| Crystal | Space group | System | Theory | Total magnetic moment per atom [μB/atom] | experiment |
|---|---|---|---|---|---|
| cubic MnRhCoSi | No. 216 | -3% biaxial strain in (001), no Poisson relaxation | WC | 1.23 | - |
| L10 CoPt | P4/mmm | - | rSCAN | 1.26 | net moment = 1.2 μB/atom |
| rhombohedral CsOsBr6 | No. 166 | - | LDA | 0.38 | - |
| hexagonal YCr3Ga2 | No. 191 | - | GGA-PBE | 0.58 | - |